DFT results

| Compound | Symmetry | System | Method | Remark | Result | expt. |
|---|---|---|---|---|---|---|
| SiGe₅N₈ | Pm, no. 6 | - | SevenNet-l3i5+D3(BJ) (machine-learned potential) | - | cell volume per atom 12.1 Å³ per atom | - |
| rutile (TiO₂) | - | -3% (110) biaxial strain | GGA-PBEsol | - | calculated band gap 1.84 eV | unstrained TiO2 (rutile, P42/mnm): band gap = 3.0 eV |
| Na₂NiO₂ | I4/mmm, no. 139 | - | MACE-MPA-0 (machine-learned potential) | not the ground state | modulus of rigidity (Hill average) 24.38 GPa; E_Hill 61.04 GPa; stiffness matrix element C11 67.77 GPa; stiffness matrix element C12 23.83 GPa; stiffness matrix element C13 21.46 GPa; stiffness matrix element C33 106.2 GPa | - |
| InAl3SbAs3 | Cm | - | GW (G0W0 from PBE) | - | calculated direct band gap 1.506 eV | - |
| CoNiAl₂ | P4/mmm, no. 123 | [100]–[001] shear strain: +3% | MEAM (force field) | - | E_strained − E_unstrained 4.139 meV/atom; shearing stress 3.735 GPa | - |
| NiVNb₂O₈ | Cm, no. 8 | - | r²SCAN | - | maximum site-projected spin moment 1.660 μB | - |
| Ir₄GeSi₃ | R3, no. 146 | - | MACE-MPA-0 (machine-learned potential) | - | modulus of rigidity (Hill average) 94.41 GPa; E_Hill 253.9 GPa; stiffness matrix element C11 410.2 GPa; stiffness matrix element C12 206.2 GPa; stiffness matrix element C13 203.2 GPa; stiffness matrix element C33 403.5 GPa | - |
| TaSi₅C₆ | P3m1, no. 156 | - | MACE-MPA-0 (machine-learned potential) | - | lowest optical phonon frequency at Γ (imaginary shown as negative) 75.45 1/cm | - |
| Ni₃O₂F₄ | Pmn2₁, no. 31 | - | RPBE | not the ground state; doubtful: it includes the strain energy of another functional's geometry | heat of formation -1.26 eV/atom | - |
| Ge₂SbBiTe₅ | P3m1, no. 156 | - | GW (G0W0 from PBE) | - | calculated band gap 0.53 eV | - |
| CoNiGe | P3m1 | - | GGA-PBEsol | - | calculated band gap 0.00 eV | - |
| PtNi₂ | I4/mmm, no. 139 | under uniaxial strain of +1.6% in the [110] direction, other dimensions fixed | GGA-PBE | - | DOS within ~0.2 eV of EF 1.589 states/eV per atom; average Fermi velocity 2.809 10⁵ m/s; near-EF spin polarization -70.69 %; maximum site-projected spin moment 0.717 μB; E_strained − E_unstrained 2.888 meV/atom; axial stress under uniaxial loading (tensile positive) 4.729 GPa | - |
| NbWO₄ | Cmmm, no. 65 | - | PET-MAD-S 1.6 (machine-learned potential) | without LO-TO splitting | top zone-centre optical mode 716 1/cm | - |
| Co2PtPd | Pmmm | +1.5% biaxial strain in the (001) plane, other dimensions held | PET-OMat-S (machine-learned potential) | - | half-trace of the in-plane stress tensor (compression negative) 5.772 GPa | - |
| HfZrTi₂Si₄ | Pmmm, no. 47 | at 3 GPa | vdW-DF-C09 | - | calculated band gap 0.00 eV | - |
| TiAl | P4/nmm, no. 129 | +3% uniaxial strain parallel to [110] | GGA-PBEsol | - | cell volume per atom 16.2 Å³ per atom | - |
| MoGeSi | I4mm, no. 107 | -1.5% uniaxial strain parallel to [001] | DFT-LDA | - | cell volume per atom 13.7 Å³ per atom | - |
| CoAlO3 | R-3 | - | GGA-PBEsol | - | lowest optical phonon frequency at Γ (imaginary shown as negative) 307.5 1/cm | - |
| CoZnGeO₄ | Pnma, no. 62 | - | r²SCAN | - | maximum site-projected spin moment 2.700 μB | - |
| Al₃PAs₂ | P3m1, no. 156 | in the unit cell of Ga₃PAs₂ | mBJ | - | harmonic mean of the directional hole effective masses 0.348 m₀ | - |
| KAlMo2O8 | P-3m1 | at 3 GPa | GGA-PBEsol | - | ΔV/V0 -6.901 % | - |
| BaMn₂Bi₂ | I4/mmm, no. 139 | +2.4% (100) biaxial strain | r²SCAN | - | maximum site-projected spin moment 4.146 μB | unstrained BaMn2Bi2 (ThCr2Si2-type, I4/mmm): ordered moment = 3.83 μB (single crystal, for Mn, 4 K, single-crystal neutron diffraction) |
| NiSe | R-3m, no. 166 | - | PBE+U | - | net magnetization 0.00 μ_B/atom | - |
| Rb₂Ag₄Co₂O₅ | P2₁/c, no. 14 | - | PBE+U | - | cell volume per atom 22.0 Å³ per atom | - |
| GaAlN₂ | R3m, no. 160 | [11-20]–[1-100] shear strain: +6.75% | GW (G0W0 from PBE) | - | calculated band gap 3.77 eV | - |
| Ca₆AuSiN₂ | Fm-3m, no. 225 | in the unit cell of Ca₆SiGeN₂ | GGA-PBEsol | - | DOS within ~0.2 eV of EF 0.581 states/eV per atom; modulus of rigidity (Hill average) 41.17 GPa; E_Hill 101.2 GPa; stiffness matrix element C11 119.2 GPa; stiffness matrix element C12 33.84 GPa; stiffness matrix element C44 40.18 GPa | - |
| Mo3WS8 | Imm2 | - | HSEsol | - | calculated band gap 1.33 eV | - |
| HfTiO4 | I-4m2 | at 12 GPa | GLLB-SC | - | calculated direct band gap 4.778 eV | - |
| Pd3Cu3Sn2 | R-3m | at 4 GPa | r²SCAN | - | ΔV/V0 -2.508 % | - |
| Zn₄S₃Te | Cm, no. 8 | - | Stillinger-Weber (force field) | - | lowest optical phonon frequency at Γ (imaginary shown as negative) 83.35 1/cm | - |
| Ag₆AlBi | Pmm2, no. 25 | -0.75% uniaxial strain parallel to [010] | revPBE | - | DOS within ~0.2 eV of EF 0.282 states/eV per atom | - |
| W₃Re | R-3m, no. 166 | - | revPBE | - | DOS within ~0.2 eV of EF 0.705 states/eV per atom; average Fermi velocity 6.526 10⁵ m/s | - |